First-principles data

Crystal, Space group, Method, Remark, V/N [Å^3/atom], measured
diamond (C), -, B3LYP, -, 5.7, volume 5.67 Å³/atom (diffraction)
weissbergite (TlSbS2), "P-1, triclinic", vdW-DF2, it relaxed far from the starting structure, 32.0, volume 26.66 Å³/atom (diffraction)
fluorite CdF2, Fm-3m, "PET-OMat (a learned potential that was trained on PBE), at its own relaxed structure and not DFT's", -, 13.8, volume 13.03 Å³/atom (diffraction)
Mn7 O12 Si1, "I4_1/acd, tetragonal", optB86b-vdW, -, 10.4, volume 10.38 Å³/atom (diffraction)
Fe2P-type Pt2Ge, "P-62m, hexagonal", r²SCAN+D4, -, 15.3, -
hexagonal YInO3, "P6_3cm, hexagonal", GGA-PBEsol, -, 13.9, volume 13.86 Å³/atom (diffraction)
rock-salt NaF, Fm-3m, LAK, -, 11.7, "volume 12.44 Å³/atom (303 K, diffraction)"
Ba1 F4 Mn1, "Cmc2_1, orthorhombic", vdW-DF2, -, 17.0, "volume 15.93 Å³/atom (245 K, diffraction)"
cubic CaZrO3, -, "PET-OMATPES (a learned potential that was trained on r²SCAN), at its own relaxed structure and not DFT's", -, 13.9, volume 12.99 Å³/atom (diffraction)
Cu2 S4 Sn1 Tl2, "Ibam, orthorhombic", LAK, -, 24.7, "volume 22.58 Å³/atom (175 K, diffraction)"
I4 Te1, "I4_1/amd, tetragonal", BEEF-vdW, -, 50.5, -
Ba2 Gd1 In1 Se5, "Cmc2_1, orthorhombic", PBE+D3, -, 29.4, "volume 29.57 Å³/atom (153 K, diffraction)"
Al1 Ni1 Y1, "P-62m, hexagonal", HSE, -, 18.1, -
D019 YAl3, "P6_3/mmc, hexagonal", HSEsol, -, 19.2, -
cubic Y2O3, "Ia-3, cubic", B3LYP, -, 15.2, volume 14.87 Å³/atom (diffraction)
argyrodite-type Ag8SiS6, "Pna2_1, orthorhombic", OFR2, it relaxed far from the starting structure, 19.2, volume 19.59 Å³/atom (diffraction)
L12 Mn3Ir, -, MS2, -, 12.4, -
ferberite (FeWO4), "P2/c, monoclinic", HSE06+D3, D3 may have made this false, 11.0, volume 11.25 Å³/atom (diffraction)
beta′-CuZn, -, BEEF-vdW, -, 13.4, volume 12.77 Å³/atom (diffraction)
Zr2SnC MAX phase, P63/mmc, HSE06+D3, -, 17.1, -
Ge1 Te4 Zr1, "Cmc2_1, orthorhombic", r²SCAN0, -, 31.2, "volume 29.04 Å³/atom (150 K, diffraction)"
chalcopyrite ZnGeAs2, -, HSEsol, -, 22.1, volume 22.40 Å³/atom (diffraction)
Al1 Sc2, "P6_3/mmc, hexagonal", r²SCAN, -, 21.3, -
PbCl2-type SnCl2, -, r²SCAN, -, 27.7, volume 26.49 Å³/atom (diffraction)
zircon-type TbPO4, -, BEEF-vdW, -, 12.5, volume 12.18 Å³/atom (diffraction)
Li2WO3(TeO3), P21/c, GGA-PBEsol, -, 12.0, "volume 12.21 Å³/atom (293 K, diffraction)"
Mn1 P1 S3, "C2/m, monoclinic", OFR2, -, 20.6, -
In2 O16 Rb2 Te6, "P-1, triclinic", MS2, -, 17.6, "volume 17.27 Å³/atom (298 K, diffraction)"
K4 Nb2 S11, "Pca2_1, orthorhombic", SCAN, -, 26.0, "volume 25.87 Å³/atom (293 K, diffraction)"
B3 K1 O5, "P2_1/c, monoclinic", rVV10, -, 12.1, -
Cs2W3O9(TeO3), P63, r²SCAN+D3, -, 16.0, "volume 16.03 Å³/atom (296 K, diffraction)"
chalcopyrite CdSiAs2, "I-42d, tetragonal", PBE0, -, 23.9, -